Simulation summary

At the r2SCAN meta-GGA level, Pr2TiO5 (space group Pnma, no. 62) shows an E_f of -3.59 eV per atom.

According to r2SCAN+rVV10, CaCl2·2H2O (space group Pbcn) has an E_f of -1.67 eV per atom. In experiments on CaCl2·2H2O (Pbcn), the formation enthalpy is -1403 kJ/mol for CaH4Cl2O2, or -1.616 eV per atom.